| crystal | space group | case | functional | remark | result | expt. |
|---|---|---|---|---|---|---|
| trigonal AgRbGeF6 | P3m1 | +1.6% axial strain along [0001] at fixed cross-section | PBE | - | calculated Eg^dir 2.978 eV | - |
| monoclinic Ni3CoGe4 | Pm | - | PBE | - | density of states within about 0.2 eV of the Fermi energy 0.339 states/eV per atom | - |
| tetragonal PdIr2 | I4/mmm | +0.8% isotropic strain within the (001) plane | PET-OMat-S (machine-learned potential) | without LO-TO splitting | highest Γ-point phonon frequency 189 cm⁻¹ | - |
| orthorhombic RhTe2 (rhodium ditelluride) | Pnnm | under uniaxial strain of +0.5% in the [010] direction | PBE | - | total energy per atom referenced to zero strain 0.210 meV/atom; axial stress under uniaxial loading (tensile positive) 0.559 GPa | - |
| ordered chalcopyrite zinc tin diphosphide | - | - | HSEsol | - | calculated Eg^dir 1.627 eV | band gap 1.45 eV (chalcopyrite) |
| rutile titania | P4_2/mnm | at p = 6 GPa | PBE0 | - | calculated Eg^dir 4.113 eV | TiO2 (rutile, P42/mnm) at ambient pressure: smallest direct gap 3.2 eV |
| ZrSeTe | - | two-dimensional crystal | HSE06 | - | calculated Eg^dir 1.056 eV | - |
| Ta2Nb2AsBi3 | C2 | - | LDA | - | heat of formation 0.15 eV/atom | - |
| PbCsBrCl2 perovskite | P4/mmm | -3% isotropic strain within the (100) plane | r2SCAN | doubtful: the result may have an error that comes from the set-up or the analysis | electron effective mass m* 0.23 mₑ | - |
| orthorhombic NiB (nickel monoboride) | Pnma | - | CHGNet 0.3.0 (machine-learned potential) | - | volume 8.0 Å3/atom | NiB (Cmcm): volume 8.02 Å³/atom (diffraction) |
| orthorhombic ordered BiSeI0.5Cl0.5 | Pmn2_1 | - | MACE-MPA-0+D3(BJ) (machine-learned potential) | doubtful: it relaxed to a cell whose proportions differ from the given one's by over 8%; without LO-TO splitting | highest Γ-point phonon frequency 189 cm⁻¹ | - |
| hexagonal WSTe | P-6m2 | - | rev-vdW-DF2 | - | volume 21.4 Å3/atom | - |
| rutile stannic oxide | P4_2/mnm | under uniaxial strain of -3% in the [001] direction | PBE | - | calculated Eg^dir 1.005 eV | unstrained SnO2 (P42/mnm): band gap 3.5 eV (approximate) |
| monoclinic Ti2WHfSi4 | Pm | - | LDA | doubtful: it includes the strain energy of another functional's geometry | heat of formation -0.66 eV/atom | - |
| orthorhombic Ni2FeMoP2 | Amm2 | -2% isotropic strain within the (001) plane | SevenNet-0 (machine-learned potential) | - | total energy per atom referenced to zero strain 7.126 meV/atom; half-trace of the in-plane stress tensor (compression negative) -4.999 GPa | - |
| rhombohedral AlVO3 | R32 | under uniaxial strain of +3% in the [11-20] direction | MACE-MPA-0 (machine-learned potential) | - | total energy per atom referenced to zero strain 5.878 meV/atom; axial stress under uniaxial loading (tensile positive) 6.556 GPa | - |